| Compound | Space group | System | experimental value | Method | Remark | Result |
|---|---|---|---|---|---|---|
| lanthanum titanium bismuth oxide La2TiBiO6 | P4/mmm, tetragonal | pressurized to 5 GPa | - | GGA-PBEsol | - | density of states at the Fermi energy 0.541 states/eV per atom |
| W3VS7Se | P3m1, trigonal | (0001) plane strained biaxially by +2% | - | r2SCAN+rVV10 | - | theoretical energy gap 0.00 eV |
| tungsten molybdenum oxide W2MoO9 | Cmmm, orthorhombic | (001) plane strained biaxially by -1.5% | - | r²SCAN | - | strain energy per atom 10.96 meV per atom; average in-plane stress (σxx + σyy)/2 (tensile > 0) -7.593 GPa |
| scandium aluminum oxide ScAlO3 | R3c, rhombohedral | - | ScAlO3 (Pnma): volume 9.30 Å³/atom (diffraction) | SevenNet-0+D3(BJ) (machine-learned potential) | - | volume 9.8 Å³/atom |
| CaGaGeH | P3m1, trigonal | - | - | r²SCAN | - | theoretical minimum direct energy gap 1.381 eV |
| cadmium iodide CdI2 | P42/nmc, tetragonal | - | CdI2 (CdI2 type, P-3m1): Poisson's ratio 0.305 (298 K, Hill average of single-crystal elastic constants, Brillouin scattering) | rVV10 | - | elastic stiffness c13 13.49 GPa; elastic stiffness c33 19.44 GPa; elastic stiffness c44 8.14 GPa; polycrystalline Poisson's ratio ν (Hill average) 0.337 |
| lanthanum yttrium oxide LaYO3 | P-3m1, trigonal | (0001) plane strained biaxially by +0.8% | - | DFT-LDA | - | hole effective mass (harmonic mean over directions) 8.473 m0; strain energy per atom 1.448 meV per atom; average in-plane stress (σxx + σyy)/2 (tensile > 0) 2.079 GPa |
| indium gallium selenide InGaSe2 | R3m, rhombohedral | - | - | SevenNet-0+D3(BJ) (machine-learned potential) | - | incompressibility 31 GPa |
| CSi7 | P3m1, trigonal | - | - | PET-MAD-S 1.6 (machine-learned potential) | - | volume 17.6 Å³/atom |
| barium lead tin oxide BaPbSn2O6 | Amm2, orthorhombic | - | - | GGA-PBE | - | average electron effective mass 0.22 m0 |
| Al2SiO5 | Cmcm, orthorhombic | - | Al2SiO5 (Pnma): band gap 9.1 eV (single crystal, XPS valence edge plus core-level electron energy loss onset) | SCAN | - | theoretical energy gap 6.52 eV |
| sodium barium manganese fluoride NaBaMnF6 | Cc, monoclinic | - | - | r²SCAN | - | largest atomic spin magnetic moment 3.740 μ_B |
| gallium aluminum phosphide GaAl2P3 | Cm, monoclinic | - | - | HSE06@PBE | - | theoretical minimum direct energy gap 2.494 eV |
| Ge8Si7C | Cm, monoclinic | -1.6% strain applied along the [001] axis | - | PET-OMat-S (machine-learned potential) | - | strain energy per atom 2.325 meV per atom; stress along the uniaxial loading direction (positive for tension) -2.224 GPa |
| ZrO2 | P42/nmc | -0.5% biaxial strain in the (001) plane | - | SevenNet-l3i5 (machine-learned potential) | - | strain energy per atom 0.957 meV per atom; average in-plane stress (σxx + σyy)/2 (tensile > 0) -2.620 GPa |
| rutile VO2 | P42/mnm | spins ferromagnetic | - | WC | - | density of states within about 0.4 eV of the Fermi energy 0.517 states/eV per atom; spin polarization around the Fermi energy 82.81 %; largest atomic spin magnetic moment 1.008 μ_B |
| chromium molybdenum oxide Cr2MoO9 | Cmmm, orthorhombic | - | - | GGA-PBEsol | - | volume 13.4 Å³/atom |
| scandium indium nitride Sc5InN6 | Cmmm, orthorhombic | (100) plane strained biaxially by -0.75% | - | GGA-PBE | - | maximum first-shell bond length around indium 2.339 Å; out-of-plane strain normal to (100) 0.494 % |
| rock-salt YSb | - | - | - | GGA-PBEsol | - | polycrystalline Poisson's ratio ν (Hill average) 0.264; polycrystalline P-wave velocity 4.325 km/s; isotropic aggregate VS 2.450 km/s; Debye temperature ΘD from the average sound velocity 265.1 K; Fermi-surface average of vF 7.474 10⁵ m/s |
| Zn2SSe | P3m1, trigonal | +2% (0001) biaxial strain, out-of-plane dimension fixed | - | GGA-PBEsol | - | mean distance to the closest neighbouring atom 2.383 Å; min. S–1NN distance 2.333 Å; maximum first-shell bond length around sulfur 2.392 Å |
| Fe-Pd compound FePd | Pm-3m, cubic | pressurized to 1.5 GPa | FePd (CuAu (L1_0) type, ordered, P4/mmm) at ambient pressure: ordered moment 2.9 μB (for Fe, extrapolated to 0 K, neutron diffraction and magnetization) | DFT-LDA | not the ground state | density of states within about 0.2 eV of the Fermi energy 1.542 states/eV per atom; Fermi-surface average of vF 2.605 10⁵ m/s; spin polarization around the Fermi energy -87.18 %; largest atomic spin magnetic moment 2.960 μ_B |
| zirconium selenide ZrSe2 | - | nanosheet, in-plane uniaxial ε = +6%, ⊥ shortest lattice translation | - | GGA-PBEsol | - | ionization potential (IP) 5.54 eV |
| copper gallium sulfide CuGaS2 | P3m1, trigonal | - | - | PBE+U | doubtful | density of states within about 0.2 eV of the Fermi energy 0.065 states/eV per atom |
| Ga3Al5N3As5 | Cm, monoclinic | (100) plane strained biaxially by +0.5% | - | PET-OMat-S (machine-learned potential) | - | strain energy per atom 0.413 meV per atom; average in-plane stress (σxx + σyy)/2 (tensile > 0) 0.683 GPa |
| barium strontium titanium oxide BaSrTi2O6 | Cm, monoclinic | +0.5% strain applied along the [100] axis | - | GGA-PBEsol | - | volume 12.4 Å³/atom |
| SnGe5Si2 | P3m1, trigonal | -1.5% strain applied along the [0001] axis | - | r2SCAN+D3(BJ) | - | volume 23.0 Å³/atom |
| WSSe | P-3m1, trigonal | - | WSSe (alloy, P63/mmc): optical gap 1.77 eV (1 layer, micro-photoluminescence peak) | optB86b-vdW | - | theoretical minimum direct energy gap 1.679 eV |
| antiperovskite Sc3InN | Pm-3m | - | - | r2SCAN+SOC | - | density of states within about 0.2 eV of the Fermi energy 0.458 states/eV per atom |
| SiO2 | Pna21, orthorhombic | +1.2% strain applied along the [001] axis | unstrained SiO2 (P3221): volume 12.55 Å³/atom (diffraction) | PBE+D3(BJ) | - | volume 14.6 Å³/atom |
| In2NP | P3m1, trigonal | +1.5% shear, axes [1-100] and [0001] | - | GGA-PBE | - | strain energy per atom 0.405 meV per atom; τ 0.416 GPa |
| Y2Ru2GeSi | Pmn21, orthorhombic | - | - | PET-OMat-S (machine-learned potential) | - | ΔEf -0.77 eV atom⁻¹ |
| Y-Co-Al compound Y2CoAl8 | P4/mmm, tetragonal | - | - | SevenNet-0 (machine-learned potential) | - | lowest q = 0 optical phonon frequency ν_opt (minus sign if imaginary) 66.50 cm^-1 |